First-principles data

AlSb, -3% biaxial strain in the (001) plane by SevenNet-l3i5+D3(BJ) (machine-learned potential) => volume 28.6 Å³ per atom; vs experiment: unstrained AlSb (F-43m): volume 28.86 Å³/atom (diffraction)
Cu2Ga2S3Se in Pc by DFT-PBE (remark: doubtful: it includes the strain energy of another functional's geometry) => energy relative to the C2 order with 50% unlike pairs 0.835 meV/atom
rock-salt InAs in Fm-3m by DFT-r2SCAN => elastic constant C44 23.56 GPa, Poisson's ratio (Hill average) 0.300, longitudinal speed of sound in a polycrystal 4.154 km/s, transverse speed of sound in a polycrystal 2.221 km/s, elastic Debye temperature 259.7 K; vs experiment: InAs (F-43m): Poisson's ratio 0.3, longitudinal speed of sound 4.28 km/s, transverse speed of sound 2.35 km/s, Debye temperature 250 K
Co3Ag3Sn2 in Pmm2 by DFT-PBEsol => density 9.944 g/cm³, mean distance to the nearest neighbour 2.625 Å, lattice constant a 4.424 Å, lattice constant b 5.612 Å, lattice constant c 4.963 Å, mean distance from the Ag site to its 12 nearest neighbours 2.818 Å
orthorhombic BaMg2S3 in Cmcm, orthorhombic by PET-OMat-S (machine-learned potential) => formation energy -1.48 eV per atom
orthorhombic Ru2Rh in Cmcm, orthorhombic by DFT-r2SCAN => density of states within about 0.2 eV of the Fermi level 0.849 states/eV per atom
monoclinic ordered W0.75Mo0.25Si2 in P2/m, monoclinic, -3.6% biaxial strain in the (010) plane, other dimensions held by DFT-PBEsol => computed band gap 0.00 eV
cubic perovskite BaSnO3 by DFT-r2SCAN (remark: doubtful) => hole mass (harmonic mean over directions) 1.033 m_e
monoclinic Bi3SbTe6 in Pm, monoclinic by HSEsol => computed band gap 0.48 eV
monoclinic Cd3Hg3S5Se in Cm, monoclinic by DFT (LDA) => formation energy -0.45 eV per atom
cubic In in Fm-3m, cubic by PET-OMat-S (machine-learned potential) => volume 27.5 Å³ per atom; vs experiment: In (I4/mmm): volume 26.14 Å³/atom (diffraction)
hexagonal La3AgGeS7 in P63, hexagonal, +2% biaxial strain in the (0001) plane, other dimensions held by DFT-r2SCAN => electron effective mass 1.14 electron masses
AuAg3In3Ga in Amm2 by AM05 => formation energy -0.04 eV per atom
orthorhombic GeTe by DFT (LDA) (remark: doubtful) => formation energy -0.09 eV per atom; vs experiment: GeTe (R3m): formation enthalpy -33.5 kJ/mol, or -0.174 eV/atom
rhombohedral Ag2Sn in R-3m, rhombohedral by DFT-r2SCAN => density of states within about 0.2 eV of the Fermi level 0.272 states/eV per atom, mean Fermi velocity 11.71 10⁵ m/s
CrAsS4, sheet, +1.5% biaxial strain in its plane by SCAN (remark: not the ground state) => ionization energy 6.46 eV
beta′-MgAg, +1.5% uniaxial strain along [110] by EAM (force field) => lowest optical phonon at the zone centre (negative if imaginary) 226.4 cm⁻¹
rhombohedral SnSi6C7 in R3m, rhombohedral, at 8 GPa by DFT-r2SCAN => hole mass (harmonic mean over directions) 0.611 m_e
Na3PS2Se2 in Fmm2 by DFT-r2SCAN => formation energy -0.99 eV per atom
monoclinic KAu3S2 in C2/m, monoclinic, -0.75% biaxial strain in the (001) plane by HSE06@PBE => computed band gap 2.05 eV
tetragonal SrNi2As2 in I4/mmm, tetragonal by DFT-PBEsol => volume 17.5 Å³ per atom
tetragonal ordered Cd0.5Hg0.5Te in P-4m2, tetragonal by PET-OMat-S (machine-learned potential) (remark: without LO-TO splitting) => highest zone-center phonon 133 cm⁻¹
rhombohedral La2RuTiO6 in R-3, rhombohedral by PET-OMat-S (machine-learned potential) => elastic constant C44 74.50 GPa, Poisson's ratio (Hill average) 0.348, longitudinal speed of sound in a polycrystal 6.109 km/s, transverse speed of sound in a polycrystal 2.951 km/s, elastic Debye temperature 426.2 K
orthorhombic ordered In0.5Ga0.5P0.5As0.5 in I212121, orthorhombic, -0.5% uniaxial strain along [010] by DFT-PBEsol => longest distance from Ga to its first shell of neighbours 2.473 Å, mean transverse strain 0.169 %
Pb3CdSSe3 in R3m by mBJ => computed band gap 1.11 eV
tetragonal In3PSb2 in I4/mmm, tetragonal, at 2 GPa by DFT-PBE => density of states within about 0.2 eV of the Fermi level 0.583 states/eV per atom
Ge2Si in P3m1, +2% uniaxial strain along [11-20] by GFN1-xTB (tight binding) => energy relative to the unstrained cell 2.766 meV/atom, uniaxial stress, positive in tension 1.856 GPa
t-HfO2 by SevenNet-l3i5 (machine-learned potential) => energy relative to the Pca21 structure 27.85 meV/atom
monoclinic ZrO2, +2% uniaxial strain along [010] by SevenNet-l3i5+D3(BJ) (machine-learned potential) => volume 12.0 Å³ per atom; vs experiment: unstrained ZrO2 (P21/c): volume 11.73 Å³/atom (298 K, diffraction)
monoclinic AsAl2BN4 in Pm, monoclinic by LAK => hole mass (harmonic mean over directions) 1.287 m_e
trigonal CdCu3S2Se2 in P3m1, trigonal, at 8 GPa by MACE-MPA-0 (machine-learned potential) => volume 19.2 Å³ per atom
cubic CdSc2O4 in Fd-3m, cubic by DFT-PBE => volume 13.4 Å³ per atom